Computed values

Compound	Space group	Case	Functional	Remark	Result	measured
ZrS2	R-3m, no. 166	-	r²SCAN+D3(BJ)	-	theoretical band gap 1.08 eV	ZrS2 (1T octahedral layered, P-3m1): band gap 1.68 eV
LuPd2Sb	Fm-3m, no. 225	-	HSE06 hybrid DFT	-	formation energy -1.07 eV per atom	-
CaSO4	I41/a	on the lattice of CaSeO4	PBEsol+D3(BJ)	-	effective mass of electrons 0.49 m_0	-
Mg4SnSe5	R-3m	-	HSE06 hybrid DFT	-	theoretical band gap 1.39 eV	-
Sc4NiPt3Cu4Sn4	P-43m, no. 215	+2% biaxial strain in the (001) plane	r2SCAN meta-GGA	-	crystal density 9.621 g/cm3; average nearest-neighbor distance 2.761 Å; distance from scandium to the closest atom in its first coordination shell 2.769 Å; longest center-to-vertex distance in the Sc coordination polyhedron 3.347 Å; strain perpendicular to the (001) plane -3.375 %	-
PtAg3Ga4	R3, no. 146	-	LAK	-	theoretical band gap 0.00 eV	-
Fe2YO	Imma	-	HSE06 hybrid DFT	-	highest spin moment of any atom 2.602 μ_B	-
TiRhPtZn	I-4m2, no. 119	-	DFT (PBEsol)	-	formation energy -0.76 eV per atom	-
Ni3Pd3Sn2	P21/m	+4.5% shear strain between [001] and [010]	DFT (PBEsol)	-	DOS within ~0.4 eV of E_F 0.689 states/eV per atom; strain energy per atom 5.674 meV per atom; shearing stress (τ) 2.768 GPa	-
ZnAl2SnO6	R3, no. 146	-	MACE-MPA-0 (machine-learned potential)	without LO-TO splitting	maximum zone-center phonon frequency (no LO-TO splitting) 663 cm^-1	-
SbSeBr	P63mc	on the lattice of SbSeCl	GW (G0W0@PBE)	-	theoretical minimum direct band gap 1.216 eV	-
LaLuS3	Pnma, no. 62	-	DFT (PBEsol)	-	effective mass of electrons 0.98 m_0	-
Y2PdMn3In4	P-4m2	-	r2SCAN meta-GGA	-	average nearest-neighbor distance 2.792 Å; unit-cell edge length a 4.289 Å; unit cell dimension c 12.07 Å; average first-shell bond length around the In site 2.731 Å	-
Sc2Pd6B	Fm-3m, no. 225	-	HSE06 hybrid DFT	-	formation energy -0.97 eV per atom	-
SeO2	P1, no. 1	-	MACE-MPA-0+D3(BJ) (machine-learned potential)	-	atomic volume 16.2 Å^3/atom	SeO2 (P42/mbc): volume 14.65 Å³/atom (173 K, diffraction)
AgCu3Zn4	P4/mmm	-0.75% uniaxial strain along [001]	DFT (PBEsol)	-	DOS within ~0.2 eV of E_F 0.242 states/eV per atom	-
BeCu2SiS4	I-4, no. 82	-	r²SCAN+D3(BJ)	-	configurational energy (I-42m ordering taken as zero) -34.98 meV per atom	-
CaAg6Ge2	P4/mmm	+1% biaxial strain in the (001) plane	SOGGA	-	DOS within ~0.2 eV of E_F 0.267 states/eV per atom; strain energy per atom 0.831 meV per atom; half-trace of the in-plane stress tensor (compression negative) 0.823 GPa	-
LiVPtZn	F-43m	-	LAK	-	hole eff. mass (directional harmonic avg.) 0.242 m_0	-
V3Mo3RhGa	R3, no. 146	-	DFT (PBEsol)	-	atomic volume 14.1 Å^3/atom	-
V3Ru2Fe2	C2/m	spins 120° spiral	rVV10	-	highest spin moment of any atom 1.580 μ_B	-
Au2Ag3	Immm, no. 71	+5.4% shear strain between [010] and [100]	r2SCAN meta-GGA	-	average nearest-neighbor distance 2.856 Å; longest center-to-vertex distance in the Ag coordination polyhedron 2.976 Å	-
Ni4Au2CuAgPb8	C2/m, no. 12	at 1 GPa	r2SCAN meta-GGA	-	DOS within ~0.4 eV of E_F 0.532 states/eV per atom	-
ordered Mg0.2Cd0.4Hg0.4Te	Imm2, no. 44	+1.5% biaxial strain in the (001) plane	optB88-vdW	-	theoretical minimum direct band gap 0.299 eV	-